Simulation summary

According to PBEsol, a (10-10) slab of K1 Mg1 Sb1 (P6₃mc) (8.3 Å thin film) has an ionization potential (IP) of 2.64 eV. According to PBEsol, the point defect V_Sc⁰ in Al1 In1 N4 Sc2 (R-3m) (periodic cell with 32 atoms) has a calculated largest energy gap near the Fermi level of 1.529 eV and a calculated occupied-unoccupied gap of 0.000 eV. According to PBE, the point defect Mg_In in delafossite copper indium oxide (1 of 7 replaced) has a calculated largest energy gap near the Fermi level of 0.759 eV and a calculated occupied-unoccupied gap of 0.000 eV. According to PBE, the point defect Sᵢ⁰ in Chevrel-phase lanthanum molybdenum sulfide (periodic cell with 30 atoms) has a largest atomic shift in the host crystal of 0.665 Å. According to PBEsol, InAl2As2Sb (Imm2) has a volume of 26.4 Å3/atom. At the PBEsol level, a 2D slab of 3R-molybdenum disulphide (4L) shows a calculated min. direct gap of 1.536 eV. At the HSE06@PBE level, a (001) slab of Mg1 O3 Zn2 (Immm) (18.0 Å thin film) shows an ionization potential (IP) of 7.13 eV. According to PET-MAD-S 1.6 (machine-learned potential), a (100) slab of Ga1 In1 N2 (Pmn2₁) (8.4 Å thin film) has a surface energy of 1.46 J/m^2. At the r2SCAN level, the point defect V_As⁰ (site 1 of 4) in Al1 As2 Ga1 (Cm) (vs. pure elements, 36 atoms/cell) (remark: doubtful: it includes the strain energy of another functional's geometry) shows a formation energy E_f of 3.89 eV. According to PBEsol, B1 C2 P1 (P222₁) (remark: doubtful) has a one-third of the trace of the high-frequency dielectric tensor of 8.588. According to r2SCAN, a (110) slab of C1 Si3 (Imm2) (16.1 Å thin film) has a surface energy of 1.55 J/m^2. When CuInS2 (I-42d) is measured, the ionisation energy is 5.05 eV. According to r2SCAN, a (110) slab of chalcopyrite copper indium sulfide (9.7 Å thin film) has an ionization potential (IP) of 5.21 eV. At the PBEsol level, the point defect V_Al⁰ in Al2 Li1 Rh1 (Fm-3m) (periodic cell with 32 atoms) shows a mean density of states in a window of roughly ±0.4 eV centred on E_F of 0.372 states/eV per atom. At the r²SCAN+rVV10 level, the point defect Te_S (site 2 of 4) in Nb1 S8 Sn1 W2 (P-6m2) (1 of 24 replaced) shows a mean density of states in a window of roughly ±0.4 eV centred on E_F of 0.213 states/eV per atom. At the PBEsol+D3(BJ) level, a (100) slab of As3 Ga5 P2 (Imm2) (3.9 Å thin film) shows an ionization potential (IP) of 5.42 eV. According to r2SCAN, the point defect Ti_Hf (next to 2 N and 4 O) in Hf3 N2 O3 (Cmcm) (1 of 12 replaced) has a calculated largest energy gap near the Fermi level of 2.811 eV and a calculated occupied-unoccupied gap of 2.811 eV. At the TPSS level, Ge1 Si14 Sn1 (Amm2) shows a harmonic average of the effective mass of holes over crystal directions of 0.217 m₀. When V2O5 (Pmmn) is measured, the optical gap is 2.31 eV (powder, diffuse reflectance). At the HSEsol level, alpha-V2O5 (Pmmn) shows a calculated E_gap of 3.22 eV. According to r2SCAN, a (11-20) slab of titanium aluminide (P-6m2) (8.6 Å thin film) (remark: doubtful: it includes the strain energy of another functional's geometry) has a surface energy of 1.60 J/m^2. At the r2SCAN level, the point defect N_C in C2 Nb1 V1 (P-6m2) (1 of 18 replaced) (remark: doubtful: it includes the strain energy of another functional's geometry) shows a substitutional energy of -2.23 eV. At the rSCAN level, the point defect Ge_Sb⁰ in GST124 (R-3m) (periodic cell with 28 atoms) (remark: doubtful: the average over energy may be far from the value at the Fermi level itself, and can even change the other way) shows a mean density of states in a window of roughly ±0.4 eV centred on E_F of 0.388 states/eV per atom. According to LDA, the point defect V_B⁰ in yttrium hexaboride (Pm-3m) (28-atom simulation cell, Y-rich chemical potentials) (remark: doubtful: it includes the strain energy of another functional's geometry) has a formation energy E_f of 2.53 eV. According to r2SCAN, a (100) slab of As1 Ba1 Fe2 P1 (I4mm) (3.8 Å thin film) (remark: doubtful: it includes the strain energy of another functional's geometry) has a surface energy of 1.39 J/m^2. According to r²SCAN+D3(BJ), a 2D slab of Bi3 Sb1 Te6 (Cm) (3L) has a cleaving energy of 0.31 J/m^2. According to PBEsol, the (10-10) surface of La2Pd4CdPb (P-3m1) (12.1 Å film) has a work function of 3.38 eV. At the r2SCAN level, a (110) slab of O1 Pa1 S1 (F-43m) (8.4 Å thin film) shows a calculated E_gap of 0.00 eV. At the PBE level, Al2NP (R3m) shows a formation energy of -0.64 eV per atom. At the HSE06 level, a 2D slab of In2 S1 Se1 (P3m1) (3L) shows a calculated E_gap of 1.74 eV. At the r2SCAN level, a neutral Ta vacancy in Ta2NbIr (Fm-3m) (32-atom cell, from the pure elements) shows a formation energy E_f of 3.53 eV. At the r2SCAN level, Al3Ga3P2As3Sb (Cm) shows a formation energy of -0.48 eV per atom. According to PET-OMAD-S (machine-learned potential), Br3 Cl3 Pt1 Rb2 (R3m) has an elastic constant C44 of 5.75 GPa. According to PBEsol, barium sulfite (Pnma) has a harmonic average of the effective mass of holes over crystal directions of 3.309 m₀.